Task: estimate the DFT (r2SCAN) result for a neutral V(O) center in PbBaSi3O9 in P-6c2, no. 188 (O-rich).
Answer: ΔEf 4.22 eV

Task: estimate the DFT (r2SCAN) result for NbN in P-62m.
Answer: B0 300 GPa
As measured, NbN (hexagonal epsilon, P63/mmc) has a bulk modulus of 373 GPa (ceramic, 300 K, ultrasonic measurements).

Q: What does hybrid DFT (HSE06) give for Ga7AgGd8O24 in P1, no. 1?
A: The theoretical bandgap is 1.49 eV.

Q: What does DFT (r2SCAN) give for PdMgY2O6(100) surface in P21/c, no. 14?
A: The surface formation energy is 1.75 J m⁻².